Simulation summary

Q: What does DFT-LDA give for CsScCdBr6 (P312)?
A: The atomic volume is 35 Å³/atom.

Q: What does HSE12s give for alpha-MoTe2 (+1.5% uniaxial strain along [1-100])?
A: The computed bandgap is 1.0 eV.
In the lab, unstrained MoTe2 (2H, P63/mmc) shows a band gap of 1.0 eV (bulk, indirect).

Task: estimate the r²SCAN result for Sr2Ga2Si2PN5 (P1) (on the lattice of Sr2Al2Si2PN5).
Answer: mean nearest-neighbour distance 1.932 angstrom and Ga-site bond distance averaged over the first neighbor shell 1.948 angstrom

Q: What does DFT-LDA give for ordered GaAlTe2.5S0.5 (Cm) (remark: doubtful: this method may have relaxed the cell to another structure than the given one)?
A: The E_f is -0.4 eV/atom.

Q: What does r²SCAN give for ordered SrGaAlTe0.5S3.5 (Cm) (-1.2% uniaxial strain along [100])?
A: The a is 10.72 angstrom, the lattice parameter b is 10.69 angstrom, the unit-cell edge length c is 6.052 angstrom, the volumetric mass density is 3.449 g/cm^3, the mean nearest-neighbour distance is 2.407 angstrom and the shortest S–X distance (X in the first shell) is 2.265 angstrom.

Task: estimate the r²SCAN result for SnGe5P6 (Cm) (at 6 GPa).
Answer: DOS near EF (about ±0.4 eV) 0.089 states/eV per atom

Task: estimate the r²SCAN+rVV10 result for Ti3MoSi2 (P4/mmm) (remark: doubtful: it includes the strain energy of another functional's geometry).
Answer: E_f -0.5 eV/atom

Task: estimate the r²SCAN+SOC result for SnIn2Te4 (R-3m) (remark: doubtful: it includes the strain energy of another functional's geometry).
Answer: E_f -0.3 eV/atom

Q: What does r²SCAN give for KHSe (R3m)?
A: The average electron effective mass is 0.35 mₑ.

Task: estimate the HSE result for InAuSn (I4/mmm).
Answer: computed bandgap 0.0 eV

Task: estimate the GGA-PBEsol result for Ta6AlSi (Pm-3).
Answer: frequency of the lowest Γ-point optical mode (negative values denote imaginary frequencies) -48.86 cm⁻¹

Q: What does PET-OMat-S (machine-learned potential) give for Cd5HgS4Te2 (P3m1)?
A: The E_f is -0.5 eV/atom.

Task: estimate the r²SCAN result for Ca2Pd3Au (R-3m).
Answer: phonon-limited basal-plane resistivity at 300 K 14.71 μΩ-cm, ρph(300 K) along c 9.321 μΩ-cm, λ 0.177 and electron mean free path λ (300 K) 14.34 nm

Q: What does r²SCAN give for V6WGe (Pm-3)?
A: The atomic volume is 14 Å³/atom.

Q: What does GGA-PBEsol give for CaCu2Sn2 (C2/m)?
A: The θD^el is 263.2 K.

Task: estimate the GGA-PBEsol result for Ti2Se (P63/mmc) (remark: doubtful).
Answer: ρ(300 K) 81 μΩ-cm

Q: What does r²SCAN give for V2WO8 (Cm)?
A: The frequency of the lowest Γ-point optical mode (negative values denote imaginary frequencies) is 29.57 cm⁻¹, the direction-averaged optical dielectric constant is 5.376 and the static refractive index n(0) averaged over directions is 2.319.

Task: estimate the DFT-LDA result for CaAg2Ga (R-3m).
Answer: atomic volume 20 Å³/atom

Task: estimate the rVV10 result for CuAl2 (P21/m).
Answer: computed bandgap 0.0 eV
As measured, CuAl2 (CuAl2 type, I4/mcm) has a band gap of 0 eV (a metal, no gap).

Task: estimate the r²SCAN+D3(BJ) result for HfSn2Se6 (R-3) (+1.2% uniaxial strain along [11-20]).
Answer: average strain perpendicular to the loading direction -0.351 %

Task: estimate the GGA-PBEsol result for Zr2Nb2VN5 (P3m1).
Answer: B0 291 GPa

Q: What does HSE give for RbAlTe2 (C2/c) (on the lattice of CsAlTe2)?
A: The computed minimum vertical band gap is 2.939 eV.

Q: What does r²SCAN give for TiSnSe4 (P2221)?
A: The E_f is -0.7 eV/atom.

Task: estimate the GGA-PBEsol result for BeZn4Se4Te (Imm2).
Answer: G_Hill 30.28 GPa, VRH-averaged elastic modulus E 78.46 GPa, νH 0.296, speed of sound (longitudinal, polycrystalline) 4.424 km/s and isotropic aggregate VS 2.383 km/s

Q: What does SOGGA give for HfNbN (Pmn21)?
A: The E_f is -1.3 eV/atom.

Q: What does DFT-LDA give for CrF6 (R-3) (at 1 GPa) (remark: without LO-TO splitting)?
A: The ω_max(Γ) is 713 cm⁻¹.

Task: estimate the SOGGA11 result for AgCuZnSiS4 (I-4).
Answer: frequency of the lowest Γ-point optical mode (negative values denote imaginary frequencies) 18.67 cm⁻¹

Q: What does PBEsol+SOC give for NiSiO3 (R3c)?
A: The maximum local spin moment is 1.521 μ_B and the maximum absolute local orbital moment is 0.122 μ_B.

Q: What does GGA-PBEsol give for In2AlP2Sb (P3m1) (remark: without LO-TO splitting)?
A: The ω_max(Γ) is 419 cm⁻¹.

Q: What does r²SCAN give for InAl2N3 (Imm2)?
A: The atomic volume is 12 Å³/atom.

Task: estimate the DFT-LDA result for S (Cmme) (at 2 GPa) (remark: without LO-TO splitting).
Answer: ω_max(Γ) 731 cm⁻¹
As measured, S (Fddd) at ambient pressure has a highest zone-centre phonon of 477 cm⁻¹ (the highest of the modes with A_g symmetry, below 20 K, by vibrational spectroscopy).

Task: estimate the HSE result for NaSr2NSe (P4/mmm).
Answer: strong-absorption onset (α = 10 μm⁻¹) 2.783 eV, reflectivity at 589 nm 17.41 %, 589 nm refractive index 2.411, Im(ñ) at 589 nm 0.204, 193 nm refractive index 2.122 and Im(ñ) at 193 nm 1.242